* hexagonal Gd$_2$O$_3$ [#164], biaxially strained by -2.4% in the (10$\bar{1}$0) plane: TASK net spin moment 2.80 Bohr magnetons per atom
* Mg$_2$CaBN$_3$ [#194]: HSE06 theoretical direct gap E$_g$,dir 1.949 eV
* SrNi$_2$Al$_9$ [#191]: HSE06 D(E) averaged from about 0.4 eV below to about 0.4 eV above E$_F$ 0.273 states/eV per atom
* Ta$_3$Co$_5$ [#65]: SevenNet-0 (machine-learned potential) (remark: doubtful: it relaxed to a cell whose proportions differ from the given one's by over 8%) formation energy per atom -0.20 eV per atom
* NbGeP [#129]: r²SCAN average volume per atom 16.0 Å^3/atom
* Ta$_4$VN$_5$ [#187]: r²SCAN average volume per atom 10.4 Å^3/atom
* MgCd$_2$ZnTe$_4$ [#25]: HSE06 D$_{calc}$ 5.145 g/cc, average nearest-neighbor distance 2.743 angstrom, a-axis lattice constant 4.541 angstrom, b-axis lattice constant 9.111 angstrom, lattice parameter c 6.435 angstrom, average bond length from Cd to its 4 closest atoms 2.833 angstrom
* CsH$_2$SI [#51], using the RbH$_2$SI cell parameters: DSH theoretical direct gap E$_g$,dir 6.804 eV
* BaLaNi$_2$Bi$_2$ [#164]: optPBE-vdW D(E) averaged from about 0.2 eV below to about 0.2 eV above E$_F$ 0.886 states/eV per atom
* ZrSe$_3$ [#11]: r²SCAN+D3(BJ) average volume per atom 24.0 Å^3/atom; vs experimental value: volume 23.89 Å³/atom (diffraction)
* HfZrN$_2$O [#107]: PBEsol formation energy per atom -2.21 eV per atom
* Rb$_2$LiIrI$_2$Br$_4$ [#12]: PET-OMAD-S (machine-learned potential) formation energy per atom -1.18 eV per atom
* Li$_3$Tl [#225], at a pressure of 1.5 GPa: SCAN D(E) averaged from about 0.2 eV below to about 0.2 eV above E$_F$ 0.350 states/eV per atom, Fermi velocity averaged over the Fermi surface 9.247 10⁵ m/s
* Zn6SeTe5 [Pmm2]: HSE06 formation energy per atom -0.65 eV per atom
* CsRb$_2$InBrCl$_3$ [#6]: r²SCAN average high-frequency dielectric constant 2.739, static refractive index n(0) averaged over directions 1.655
* RhGaS [#31]: PBEsol+DMFT largest long-lived d-shell local moment in the paramagnetic state 0.025 μ_B, maximum equal-time d-shell moment 1.215 μ_B
* NaRhS$_2$ [#166]: r²SCAN (remark: without LO-TO splitting) ω$_{max}$(Γ) 327 1/cm
* InGaB$_2$P$_4$ [#38]: PET-MAD-S 1.6 (machine-learned potential) bulk modulus B 107 GPa
* K$_2$ScInO$_4$ [#10]: PBEsol G$_{Hill}$ 56.96 GPa, VRH-averaged elastic modulus E 143.7 GPa, Voigt-Reuss-Hill Poisson ratio ν$_{VRH}$ 0.261, aggregate compressional wave velocity V$_P$ 6.259 km/s, transverse sound velocity v$_t$ of the polycrystalline aggregate 3.558 km/s
* HfSn3S8 [P2]: PET-OMAD-S (machine-learned potential) average volume per atom 21.8 Å^3/atom
* beta-SrGeP$_2$O$_8$, +1% uniaxial deformation along [010], cell otherwise fixed: r²SCAN average nearest-neighbor distance 1.646 angstrom, minimum distance from Ge to its nearest neighbors 1.826 angstrom, d$_{max}$ from Ge to its first coordination shell 1.902 angstrom
* YZn$_2$Ga$_2$ [#139], at a pressure of 4.5 GPa: HSE06 theoretical E$_{gap}$ 0.00 eV
* chalcopyrite CuBSe$_2$ [#122], +1.5% uniaxial strain parallel to [110]: r²SCAN strain energy 1.631 meV/atom, tension-positive uniaxial stress 2.038 GPa
* Ga$_3$AlP$_2$Sb$_2$ [#156], +1% uniaxial strain parallel to [11$\bar{2}$0]: LDA D(E) averaged from about 0.2 eV below to about 0.2 eV above E$_F$ 0.045 states/eV per atom